First-principles data

[PET-MAD-S 1.6 (machine-learned potential)] stishovite (silica), uniaxial strain ∥ [110]: +2%: mean atomic volume = 8 Å3/atom [measured: unstrained SiO2 (P42/mnm): volume = 7.75 Å³/atom (diffraction)]
[DFT (PBEsol)] CaPt5 (P6/mmm): mean atomic volume = 18 Å3/atom
[DFT (r2SCAN)] ZrWTi2Ge4 (I-4m2): mean atomic volume = 18 Å3/atom
[DFT (PBE)] AlB2-type TiB2 (P6/mmm): mean atomic volume = 9 Å3/atom [measured: volume = 8.59 Å³/atom (diffraction)]
[DFT-LDA] LiAgGe (P6_3/mmc): mean atomic volume = 16 Å3/atom
[PET-OMAD-S (machine-learned potential)] KBa3 (Fm-3m): mean atomic volume = 61 Å3/atom
[EAM (force field)] hexagonal close-packed silver: mean atomic volume = 17 Å3/atom [measured: volume = 17.81 Å³/atom (diffraction)]
[DFT (PBEsol)] BaPbF4 (P4/mmm) (remark: doubtful): mean atomic volume = 18 Å3/atom
[DFT (PBE)] NbAl2 (P6/mmm): mean atomic volume = 16 Å3/atom
[DFT (PBEsol)] TiTaCu2 (P-6m2): mean atomic volume = 14 Å3/atom
[DFT (r2SCAN)] cubic YSn3: mean atomic volume = 26 Å3/atom
[DFT-LDA] CsCl-type LaIn (Pm-3m): mean atomic volume = 29 Å3/atom